Simulation summary

HSE06+D3 predicts that rhombohedral CdZnSeS [R3m] has a calculated band gap of 2.29 eV. In experiments on Cd0.5Zn0.5S0.5Se0.5 (wurtzite, P63mc), the band gap is 2.45 eV (film, 300 K, optical transmission). HSE06 gives cubic cesium lead fluoride [Pm-3m] a calculated band gap of 3.71 eV. r2SCAN+U+rVV10 predicts that langasite-type Sr3Fe3SbSi2O14 has a calculated band gap of 2.98 eV. HSE06 predicts that olivine-type CaMgGeO4 has a calculated band gap of 5.60 eV. DD-r2SCANH with spin-orbit coupling gives orthorhombic yttrium pentaphosphate (YP5O14) [Pnma] a calculated band gap of 10.11 eV. HSE06 gives tetragonal La2GeTe4 [I-42d] a calculated band gap of 1.17 eV. HSE06 predicts that orthorhombic Sc7Pt2Te2 [Imm2] has a calculated band gap of 0.00 eV. DD-RSH-CAM with spin-orbit coupling gives orthorhombic hafnium titanate (HfTiO4) [P2_12_12] a calculated band gap of 5.39 eV. As measured, HfTiO4 (orthorhombic, Pbcn) has an optical gap of 3.42 eV (nanostructure, nanocrystalline sputtered film, allowed indirect transition, optical transmission). DD-RSH-CAM with spin-orbit coupling predicts that monoclinic PbZrO4 [P2/c] has a calculated band gap of 4.08 eV. HSEsol predicts that monoclinic Tl3P11 [Cm] has a calculated band gap of 0.67 eV. HSE06 predicts that orthorhombic MgCd2ZnO4 [Imma] has a calculated band gap of 1.92 eV. r2SCAN+rVV10 gives tetragonal CuCdAlTe3 [I-42d] a calculated band gap of 1.36 eV.